DFT results

Compound	Symmetry	Case	Theory	Remark	Result	lab value
Ti3VSi8	Amm2, No. 38	(001) in-plane biaxial strain of -2.4%, no out-of-plane cell relaxation	RPBE	-	mean density of states in a window of roughly ±0.4 eV centred on EF 0.357 states/eV per atom	-
ordered TiSi0.5Ge0.5	C2/m, No. 12	-	PBEsol	without LO-TO splitting	ω_max(Γ) 353 cm⁻¹	-
CuH2	P42/mnm, No. 136	-	LAK	-	mean density of states in a window of roughly ±0.2 eV centred on EF 0.154 states/eV per atom	-
BaMgC2O6	R-3m	-	PBEsol	-	K0 80 GPa	BaMgC2O6 (R-3c): bulk modulus = 66.2 GPa (single crystal, single-crystal X-ray diffraction in a diamond-anvil cell)